Computed values

When LaHfAu2Ga2 (P-6m2, No. 187) is calculated with MACE-MPA-0 (machine-learned potential), the average volume per atom is 21.1 Å^3/atom.
As measured, Cs2WBr6 (Fm-3m) has a volume of 34.34 Å³/atom (diffraction). When Cs2WBr6 (Fm-3m, No. 225) is calculated with r²SCAN+D3(BJ)-ATM, the average volume per atom is 33.5 Å^3/atom.